DFT results

MoP<sub>2</sub> (space group Cmc2<sub>1</sub>, no. 36) | hybrid DFT (HSE06) | calculated VBM–CBM gap: 0.00 eV; vs expt.: band gap 0 eV (orthorhombic Cmc21, metallic, no gap)
Ga<sub>5</sub>AlAs<sub>4</sub>Sb<sub>2</sub> (space group P3m1, no. 156), -2.4% (0001) biaxial strain | DFT (r2SCAN) | strain perpendicular to the (0001) plane: 0.891 %
CsCaClBr<sub>2</sub> (space group Cmcm, no. 63) | hybrid DFT (HSE06) | calculated direct band gap: 6.084 eV
KAuBa<sub>2</sub>Sb<sub>2</sub> (space group P-6m2, no. 187) | SevenNet-l3i5 (machine-learned potential) | E<sub>f</sub>: -0.63 eV/atom
Pb<sub>2</sub>SbTe<sub>2</sub>Se (space group Pm, no. 6) | WC | calculated VBM–CBM gap: 0.00 eV
FeIr7 (space group Fm-3m) | DFT (r2SCAN) (remark: not the ground state) | magnetic moment: 0.56 μB/atom
Ta<sub>2</sub>MoSi<sub>2</sub>C<sub>5</sub> (space group P3m1, no. 156), 36% unlike-species pairs, P3m1 ordering | PET-OMAD-S (machine-learned potential) | bulk elastic modulus: 211 GPa
BaSr<sub>2</sub>Co<sub>3</sub>O<sub>6</sub> (space group C2, no. 5) | r²SCAN+rVV10 | magnetic moment: 0.75 μB/atom
Au<sub>2</sub>Ag<sub>2</sub>Ga (space group P4/mbm, no. 127), ε_[110] = -3%, uniaxial | DFT (PBEsol) (remark: doubtful: two programs disagree under PBEsol) | uniaxial stress (tension positive): -2.652 GPa
AgCuCdSiS<sub>4</sub> (space group I-4, no. 82) | DFT (r2SCAN) | E<sub>f</sub>: -0.60 eV/atom
LiZnCl<sub>3</sub> (space group Cmc2<sub>1</sub>, no. 36) | mBJ | calculated VBM–CBM gap: 6.46 eV
Li8Hg (space group I4/mmm) | DFT (r2SCAN) (remark: doubtful: two programs disagree under PBEsol) | ⟨d<sub>NN</sub>⟩: 2.823 angstrom
MoMn<sub>3</sub>Se<sub>4</sub> (space group P-43m, no. 215) | SOGGA (remark: doubtful) | magnetic moment: 1.13 μB/atom
K<sub>3</sub>MnCl<sub>5</sub> (space group I4/mcm, no. 140) | DFT (PBEsol) | elastic modulus C<sub>44</sub>: 10.89 GPa | largest local magnetic moment (spin contribution): 4.196 μ_B | VRH Poisson's ratio: 0.274 | polycrystalline P-wave velocity: 3.328 km/s | v<sub>t</sub> (polycrystal): 1.856 km/s | Debye characteristic temperature from elastic data: 203.9 K
RhNiCu<sub>3</sub>Al<sub>5</sub> (space group P4mm, no. 99), +1% (100) biaxial strain | HSEsol | volume per atom: 12.7 Å^3/atom
GeSi2 (space group P-3m1), -2.4% biaxial strain in the (0001) plane | r²SCAN0 | calculated VBM–CBM gap: 1.41 eV